DFT results

Compound & Symmetry & System & Functional & Remark & Result & experiment \\
\hline
NiPtGe(100) surface & #59 & 4.2 Å film & vdW-DF-C09 & doubtful & mean density of states in a window of roughly ±0.2 eV centred on E$_{F}$ 0.611 states/eV per atom & - \\
aluminium phosphide (AlP) & #119 & Ge replacing P, under -0.8% of biaxial strain in the (001) plane, 1 in 27 & PBEsol & doubtful & total magnetization of the cell 0.498 μB; largest single-site spin moment (m$_{max}$) 0.099 μB & - \\
1T-tin(IV) selenide & - & - & r2SCAN+D3(BJ) & - & formation enthalpy -0.44 eV atom⁻¹ & formation enthalpy = -124.7 kJ/mol (298 K) \\
GaAl$_{2}$In$_{3}$P$_{3}$As$_{3}$ & #8 & - & revPBE & - & m$_{e}$* 0.09 mₑ & - \\
ordered Mg$_{0.25}$Cd$_{0.5}$Zn$_{0.25}$S & #6 & neutral Cu at an interstitial site, 32-atom cell, from the pure elements & PBEsol+D3 & doubtful: it includes the strain energy of another functional's geometry & formation energy 2.47 eV & - \\
PbSrF$_{4}$(11-20) surface & #166 & 8.3 Å film & RPBE+D3 & doubtful: it includes the strain energy of another functional's geometry & surface energy per unit area 0.42 J/m2 & - \\
ordered W$_{0.75}$Mo$_{0.25}$Ge$_{0.25}$Si$_{1.75}$ & #25 & neutral Ge-on-Si antisite defect (site 1 of 5), 24-atom cell, from the pure elements & PBE & doubtful: it includes the strain energy of another functional's geometry & formation energy 0.89 eV & - \\
MnKP(100) surface & #129 & 9.5 Å film & PBE & not the ground state & net magnetic moment μ 0.75 μB per atom & - \\
HfSiC2 & R3m & (11-20) surface, 8.2 Å film & HSE06@PBE & - & calculated electronic band gap 1.45 eV & - \\
CsCl-type RuTi(110) surface & - & 12.9 Å film & PBE & - & E$_{vac}$ − E$_{F}$ 4.56 eV & - \\
thortveitite-type manganese pyrovanadate & - & - & PBEsol0 & not the ground state & largest single-site spin moment (m$_{max}$) 4.060 μB & Mn2V2O7 (alpha, triclinic, P-1): ordered moment = 5.19 μB (single crystal, for Mn, 4 K, single-crystal neutron diffraction refinement) \\
Al$_{4}$GaScIn$_{2}$O$_{12}$ & #1 & - & PBEsol & - & m$_{e}$* 0.34 mₑ & - \\
In$_{2}$Na(10-11) surface & #191 & 5.5 Å film & r2SCAN & - & E$_{vac}$ − E$_{F}$ 3.43 eV & - \\
beta-magnesium dichloride & - & - & PBE+D3(BJ) & - & orientationally averaged electronic relative permittivity ε$_{r}$,∞ 2.877; long-wavelength index of refraction (isotropic average) 1.696; birefringence n$_{∥}$ − n$_{⊥}$ relative to the optic axis -0.075 & MgCl2 (R-3m): refractive index = 1.6 \\
TiWCo4 & P-6m2 & - & EAM (force field) & - & c$_{44}$ 52.04 GPa & - \\
NiPt$_{2}$Co & #65 & - & r2SCAN & doubtful: it includes the strain energy of another functional's geometry & formation enthalpy -0.14 eV atom⁻¹ & - \\
ZrHf$_{2}$S$_{6}$ & #164 & neutral vacant Zr site, 36-atom cell & PBE+D3(BJ) & - & average outward relaxation of the first-neighbor shell around the defect -0.037 Å; greatest distance moved by any host atom 0.056 Å & - \\
ordered In$_{0.5}$Ga$_{0.5}$Sb$_{0.5}$As$_{0.5}$ & #156 & Se replacing Sb, 11.1% Se & r2SCAN & - & mean density of states in a window of roughly ±0.4 eV centred on E$_{F}$ 0.107 states/eV per atom & - \\
ordered Sn$_{0.5}$Si$_{0.5}$C & #115 & - & optB88-vdW & - & bulk modulus K 159 GPa & - \\
monoclinic indium monoselenide & - & free-standing 2D crystal, 3 layers & HSE06@PBE & - & calculated electronic band gap 1.98 eV & InSe (gamma, layered, R3m): optical gap = 1.69 eV (few layers, 3 layers, 300 K, photoluminescence) \\
WMoTe2Se2 & - & sheet & Stillinger-Weber (force field) & - & mixing energy relative to isostructural WMoSe$_{4}$ and WMoTe$_{4}$ sheets 26.08 meV per atom & - \\
AlScYN$_{3}$(11-20) surface & #156 & 6.3 Å film & LDA & - & CBM depth below vacuum 2.34 eV & - \\
CuSnPF & #123 & neutral Sn-on-Cu antisite defect, 32-atom cell & PBE & - & mean density of states in a window of roughly ±0.4 eV centred on E$_{F}$ 0.219 states/eV per atom & - \\
rubidium fluoride (RbF) & #225 & (001) face, 5.5 Å film & LDA & - & calculated min. direct gap 5.099 eV & bulk RbF (NaCl structure, Fm-3m): band gap = 10.3 eV \\